Calculated properties

δ′-NbN, substitutional Zn impurity at the Nb site, substitution level 1/18 / HSE06 / substitution energy: 3.8 eV
trigonal Y3PdAuAgIn3 in P3, No. 143, neutral In on the Y site, relative to the pure elements, supercell of 27 atoms / PBEsol / formation energy: 1.8 eV
SrCuF4 in I4/mcm, S substituting for F, 1 in 16 / SevenNet-l3i5 (machine-learned potential) / substitution energy: 4.5 eV
rhombohedral Ti2Cr2C3N in R-3m, No. 166 / r²SCAN+rVV10 / density of states within about 0.4 eV of the Fermi level: 0.515 states/eV per atom
tetragonal CaMgGa3(100) surface in I-4m2, No. 119, 6.3 Å thin film / HSE06 / calculated band gap: 0.0 eV
monoclinic Ca2Pd6Ga in C2/m, No. 12 / r2SCAN / formation energy: -0.7 eV per atom
orthorhombic InGa5As4Sb2 in Pmm2, No. 25, substitutional Si impurity at the Ga site (site 3 of 5), substitution level 1/10 / SOGGA11 / substitution energy: 1.1 eV
tetragonal RbAgI2 in I-4m2, No. 119, substitutional Br impurity at the I site, substitution level 1/18 / DD-RSH-CAM / calculated widest gap near the Fermi level: 4.501 eV / calculated gap between filled and empty levels: 4.501 eV
Pu4SbP3 in Pm-3m / HSE12s / density of states within about 0.4 eV of the Fermi level: 0.946 states/eV per atom / spin polarisation near the Fermi level: 92.14 % / largest spin moment on one atom: 4.914 μB
In3GaAs4 in P3m1, neutral In-on-As antisite (site 1 of 4), 32-atom cell, from the pure elements / PBEsol (remark: doubtful) / formation energy: 1.7 eV
hexagonal BaGa3(10-11) surface in P63/mmc, No. 194, 10.9 Å thin film / PBEsol / density of states within about 0.2 eV of the Fermi level: 0.463 states/eV per atom
Ag2Zn2TeO6 in C2/m / MACE-MPA-0 (machine-learned potential) / bulk modulus: 67 GPa
kesterite Cu2ZnSnSe4, substitutional Al impurity at the Cu site (site 1 of 2), substitution level 1/8 / HSE06 / calculated widest gap near the Fermi level: 0.466 eV / calculated gap between filled and empty levels: 0.000 eV; vs experiment: undoped Cu2ZnSnSe4 (tetragonal (kesterite or stannite), I-4): band gap 0.95 eV (300 K, spectroscopic ellipsometry)
double perovskite Ba2YSbO6 in Fm-3m, La substituting for Y, 1 in 4 / PBEsol / substitution energy: 1.2 eV
cubic Ti4P3 in I-43d, No. 220, substitutional S impurity at the P site, substitution level 1/12 / PET-OMat-S (machine-learned potential) / substitution energy: 0.0 eV
cubic TiNb(110) surface in Pm-3m, No. 221, 9.1 Å thin film / r2SCAN / work function: 4.6 eV
orthorhombic HfO2 in Pca21, No. 29, substitutional Y impurity at the Hf site, 25% Y-doped / r2SCAN / net spin moment of the cell: 1 μB / largest spin moment on one atom: 0.276 μB
γ-WO3, substitutional Cd impurity at the W site (site 2 of 2), substitution level 1/8 / TASK (remark: doubtful) / calculated widest gap near the Fermi level: 0.666 eV; vs experiment: undoped WO3 (P21/c): band gap 2.8 eV (approximate)
TlFeBr4 in Pnna / HISS (remark: not the ground state) / calculated band gap: 3.4 eV
monoclinic Au3InBi2 in C2/m, No. 12, substitutional Mg impurity at the In site, substitution level 1/6 / r2SCAN (remark: doubtful) / density of states within about 0.4 eV of the Fermi level: 0.319 states/eV per atom
hexagonal Mg3Au in P63cm, No. 185, substitutional Cu impurity at the Au site, substitution level 1/6 / LDA (remark: doubtful: it includes the strain energy of another functional's geometry) / substitution energy: 1.6 eV
rhombohedral V4Pt in R-3m, No. 166 / MEAM (force field) (remark: without LO-TO splitting) / highest zone-center phonon: 266 cm⁻¹
triclinic Cd2SSe in P-1, No. 2, substitutional As impurity at the Se site (site 2 of 2), substitution level 1/9 / PBEsol+D3(BJ) / calculated gap between filled and empty levels: 0.000 eV
tetragonal Sc2FeAg(110) surface in P4/mmm, No. 123, 6.6 Å thin film / HSE06 (remark: doubtful) / calculated band gap: 0.0 eV
tetragonal Sc2CoAl8 in P4/mmm, No. 123, neutral Al self-interstitial, simulation box of 33 atoms / HISS / density of states within about 0.4 eV of the Fermi level: 0.273 states/eV per atom
tetragonal Co2Ni(101) surface in I41/amd, No. 141, 10.3 Å thin film / PBEsol / magnetic moment: 1.4 μB per atom
tetragonal BaLaO2I in I4mm, No. 107 / PBEsol / calculated band gap: 3.5 eV
monoclinic Ta2W3S10 in Cm, No. 8 / HSE06+D3(BJ) / calculated band gap: 0.0 eV
monoclinic RhCo in P2/m, No. 10 / LDA (remark: doubtful: it includes the strain energy of another functional's geometry) / formation energy: 0.1 eV per atom
Pd6AuSn12 in R-3, neutral Au interstitial, 38-atom cell, from the pure elements / LDA (remark: doubtful: it includes the strain energy of another functional's geometry) / formation energy: -1.4 eV
Pb7S4Se3 in P1, I substituting for Se (site 2 of 3), 1 in 6 / WC (remark: doubtful: it includes the strain energy of another functional's geometry) / substitution energy: 0.7 eV
HfZrS2Se2 in Pm, sheet, 2 layers / rVV10 (remark: doubtful) / ionization energy: 5.9 eV